* MgTe (R3m, #160): RS-DDH theoretical largest spacing between adjacent energy levels near the Fermi level 3.636 eV, theoretical energy of the lowest unoccupied state relative to the highest occupied state 3.636 eV; vs experiment: MgTe (phase not stated): band gap 3.49 eV
* Zr5K4O12 (P-3m1, #164), Cs_K defect (site 2 of 2), 1/8 substitution: HSE06 theoretical largest spacing between adjacent energy levels near the Fermi level 4.742 eV, theoretical energy of the lowest unoccupied state relative to the highest occupied state 4.742 eV
* CoAsTe (P213), Se substituting for As, 1 in 16: LDA theoretical largest spacing between adjacent energy levels near the Fermi level 0.330 eV, theoretical energy of the lowest unoccupied state relative to the highest occupied state 0.000 eV
* HfZrN2O (I4mm), neutral O vacancy, 25-atom cell: DD-r²SCANH (remark: doubtful) theoretical largest spacing between adjacent energy levels near the Fermi level 1.967 eV
* ZrSrGeO5 (C2/c, #15), Sn_Zr defect, 1/4 substitution: GW (G0W0@HSE06) theoretical largest spacing between adjacent energy levels near the Fermi level 6.349 eV, theoretical energy of the lowest unoccupied state relative to the highest occupied state 6.349 eV
* chalcopyrite MgSiAs2 (I-42d, #122): RS-DDH theoretical largest spacing between adjacent energy levels near the Fermi level 1.823 eV, theoretical energy of the lowest unoccupied state relative to the highest occupied state 1.823 eV; vs experiment: band gap 1.83 eV
* MgCN2 (R-3m, #166), Pb_Mg defect, doped with 12.5% lead: DD-r²SCANH theoretical largest spacing between adjacent energy levels near the Fermi level 5.068 eV, theoretical energy of the lowest unoccupied state relative to the highest occupied state 5.068 eV
* Sn3TiS6Se2 (P3m1, #156): r²SCAN+D3(BJ)-ATM theoretical largest spacing between adjacent energy levels near the Fermi level 0.511 eV, theoretical energy of the lowest unoccupied state relative to the highest occupied state 0.511 eV
* beta-NaFeO2-type ZnGeN2, Au_Zn defect, 1/8 substitution: BLYP theoretical largest spacing between adjacent energy levels near the Fermi level 1.126 eV, theoretical energy of the lowest unoccupied state relative to the highest occupied state 0.000 eV; vs experiment: undoped ZnGeN2 (orthorhombic, Pna21): band gap 3.3 eV (direct)
* PtKRbTe2 (Imm2, #44), Na_Rb defect, 1/8 substitution: HSE06 theoretical largest spacing between adjacent energy levels near the Fermi level 1.483 eV, theoretical energy of the lowest unoccupied state relative to the highest occupied state 1.483 eV
* SrHfO3 (Cmcm), Lu substituting for Sr (8-fold site), 1 in 8: PBEsol theoretical largest spacing between adjacent energy levels near the Fermi level 4.037 eV, theoretical energy of the lowest unoccupied state relative to the highest occupied state 0.000 eV; vs experiment: undoped SrHfO3 (cubic perovskite, Pm-3m): band gap 6.1 eV
* ordered Sn0.5Ge0.5SSe (P3m1, #156), Ge_i^{0} defect, 24-site supercell: r2SCAN theoretical largest spacing between adjacent energy levels near the Fermi level 0.312 eV, theoretical energy of the lowest unoccupied state relative to the highest occupied state 0.000 eV
* CuPN2 (I-42d), Hf substituting for Cu, 1 in 10: HSE06 (remark: doubtful: the moment doesn't fit the electron count, so bands are partly filled on this k-mesh) theoretical largest spacing between adjacent energy levels near the Fermi level 2.071 eV, theoretical energy of the lowest unoccupied state relative to the highest occupied state 0.000 eV, net μ_spin per cell 2.75 Bohr magnetons, largest local magnetic moment (spin contribution) 1.179 Bohr magnetons
* CrScNa2Se4 (P2/m, #10), v_Na^{0} defect (site 2 of 2), 32-site supercell: HISS (remark: doubtful: the moment doesn't fit the electron count, so bands are partly filled on this k-mesh) theoretical largest spacing between adjacent energy levels near the Fermi level 1.529 eV, theoretical energy of the lowest unoccupied state relative to the highest occupied state 0.000 eV, net μ_spin per cell 12 Bohr magnetons, largest local magnetic moment (spin contribution) 3.217 Bohr magnetons
* Ga2In4P5As (Pm, #6), v_In^{0} defect (site 1 of 4), 24-site supercell: HSEsol (remark: doubtful: the moment doesn't fit the electron count, so bands are partly filled on this k-mesh) theoretical largest spacing between adjacent energy levels near the Fermi level 0.538 eV, theoretical energy of the lowest unoccupied state relative to the highest occupied state 0.000 eV, net μ_spin per cell 1.5 Bohr magnetons, largest local magnetic moment (spin contribution) 0.481 Bohr magnetons
* ordered CaSn0.5Ge0.5Se2 (P2/m, #10), Al_Ge defect, 1/4 substitution: HSE06 theoretical largest spacing between adjacent energy levels near the Fermi level 1.019 eV, theoretical energy of the lowest unoccupied state relative to the highest occupied state 0.000 eV
* SrTa2V2O11 (Cm), Zr substituting for V (site 2 of 2), 1 in 4: r²SCAN+D3(BJ)-ATM (remark: doubtful: the cell isn't fully relaxed) theoretical largest spacing between adjacent energy levels near the Fermi level 1.759 eV, theoretical energy of the lowest unoccupied state relative to the highest occupied state 1.369 eV
* NbTlOF4 (C2, #5), Zr_Nb defect, 1/4 substitution: HSE06 (remark: doubtful: the moment doesn't fit the electron count, so bands are partly filled on this k-mesh) theoretical largest spacing between adjacent energy levels near the Fermi level 3.529 eV, theoretical energy of the lowest unoccupied state relative to the highest occupied state 0.000 eV, net μ_spin per cell 0.746 Bohr magnetons, largest local magnetic moment (spin contribution) 0.005 Bohr magnetons
* Al2Ga2NP3 (R3m, #160): DSH theoretical largest spacing between adjacent energy levels near the Fermi level 0.880 eV, theoretical energy of the lowest unoccupied state relative to the highest occupied state 0.880 eV
* PdK2F3Cl (Amm2, #38): PBEsol (remark: doubtful) theoretical largest spacing between adjacent energy levels near the Fermi level 1.906 eV
* delafossite CuAlO2 (R-3m), Ir substituting for Al, 1 in 7: B1WC theoretical largest spacing between adjacent energy levels near the Fermi level 3.030 eV, theoretical energy of the lowest unoccupied state relative to the highest occupied state 3.030 eV
* NiSeO4 (Cmcm, #63): r²SCANh theoretical largest spacing between adjacent energy levels near the Fermi level 3.551 eV, theoretical energy of the lowest unoccupied state relative to the highest occupied state 3.551 eV, largest local magnetic moment (spin contribution) 1.748 Bohr magnetons
* Bi3Sb3Se2Te7 (Cm, #8): HSE06+D3(BJ) theoretical largest spacing between adjacent energy levels near the Fermi level 0.534 eV, theoretical energy of the lowest unoccupied state relative to the highest occupied state 0.534 eV
* wurtsalt ZrZnN2 (P3m1, #156): evGW@r²SCAN theoretical largest spacing between adjacent energy levels near the Fermi level 3.024 eV, theoretical energy of the lowest unoccupied state relative to the highest occupied state 3.024 eV